Calculated properties

crystal	space group	case	method	remark	result	lab value
Sn<sub>4</sub>S<sub>2</sub>SeTe	C2/m, no. 12	+1% biaxial strain parallel to (100)	PET-OMat-S (machine-learned potential)	-	energy relative to the unstrained cell 0.880 meV/atom; mean in-plane stress, positive in tension 0.519 GPa	-
ZrHfSiO6	P2221	P2221 order with 0% unlike pairs	MACE-MPA-0 (machine-learned potential)	-	energy relative to the P2 order 1.388 meV/atom	-
MgZnSc<sub>4</sub>O<sub>8</sub>	F-43m, no. 216	in the MgZnGa<sub>4</sub>O<sub>8</sub> lattice	DFT-PBEsol	-	electron effective mass 0.76 m_e	-
SrPbCd<sub>4</sub>O<sub>6</sub>	Cmmm, no. 65	-	r2SCAN+rVV10	-	electron effective mass 0.26 m_e	-
KF (potassium fluoride)	Fm-3m, no. 225	-	DFT (LDA)	-	bulk modulus 44 GPa	bulk modulus = 30.5 GPa (rocksalt, 293 K)
CoPd<sub>2</sub>Ni	P4/mmm, no. 123	+1.5% biaxial strain parallel to (110)	EAM (force field)	-	volume 13 Å³/atom	-
Na2ZnBr4	Pnma	-2.25% biaxial strain in the (001) plane, other dimensions held	DFT-PBEsol	-	calculated smallest direct gap 3.752 eV	-
La<sub>2</sub>ScTiO<sub>6</sub>	Fm-3m, no. 225	-	MACE-MPA-0 (machine-learned potential)	-	longitudinal speed of sound in a polycrystal 6.399 km/s; transverse speed of sound in a polycrystal 2.910 km/s; elastic Debye temperature 417.4 K	-
Pb<sub>2</sub>ZrHfSe<sub>6</sub>	Cm, no. 8	-	rSCAN	-	calculated band gap 1.1 eV	-
SnGe<sub>2</sub>N<sub>4</sub>	Imma, no. 74	-2% biaxial strain parallel to (001)	DFT (LDA)	doubtful	hole mass (harmonic mean over directions) 1.116 m_e	-
β-GaS	P63/mmc	-	DFT (LDA)	-	volume 21 Å³/atom	volume = 21.57 Å³/atom (diffraction)
C15 ZrW<sub>2</sub>	-	-3.6% biaxial strain parallel to (001)	DFT (r2SCAN)	without LO-TO splitting	highest zone-center phonon 280 cm-1	-
chalcopyrite zinc germanium diarsenide	I-42d, no. 122	-	DFT (r2SCAN)	-	lowest optical phonon at the zone centre (negative if imaginary) 75.48 cm⁻¹	-
CaCo<sub>3</sub>Sn<sub>4</sub>O<sub>12</sub>	Im-3, no. 204	-	PBE+U	-	lattice constant a 7.809 Å	-
AuCu<sub>3</sub>Sn<sub>4</sub>	P2/m, no. 10	-	PET-OMAD-S (machine-learned potential)	-	volume 19 Å³/atom	-
Sb2S3	-	sheet, -0.8% uniaxial strain along a shortest lattice vector	DFT-PBE	-	electron affinity 5.2 eV	-
S2Se2VW	P3m1	-	rev-vdW-DF2	-	volume 19 Å³/atom	-
CdHgPBr	Pmm2, no. 25	uniaxial strain ε = +1% along [010]	MACE-MPA-0 (machine-learned potential)	-	energy relative to the unstrained cell 0.627 meV/atom; uniaxial stress, positive in tension 0.654 GPa	-
Pb<sub>4</sub>C<sub>3</sub>Ge	P3m1, no. 156	-	DFT-PBE	-	calculated band gap 0.0 eV	-
NaScF<sub>4</sub> (sodium tetrafluoroscandate)	R-3m, no. 166	-	DFT-PBE	doubtful	hole mass (harmonic mean over directions) 2.694 m_e	-
TaWSe<sub>4</sub>	-	two-dimensional crystal, biaxially strained in plane by +1.5%	DFT-PBEsol	-	work function 5.4 eV	-
hcp Fe	P63/mmc	-	DFT-PBEsol	-	bulk modulus 325 GPa	Fe (bcc, Im-3m): bulk modulus = 160 GPa
rhombohedral Fe4 Mg1 Ni1 O8	R3m	-0.8% (0001) biaxial strain	BLYP	not the ground state	calculated band gap 0.0 eV	Fe4 Mg1 Ni1 O8 (alloy, Fd-3m): band gap = 1.92 eV (nanostructure, UV-visible spectroscopy)
ordered SnS<sub>0.5</sub>Se<sub>1.5</sub>	-	two-dimensional crystal	DFT-PBEsol	doubtful	electron effective mass 0.32 m_e	-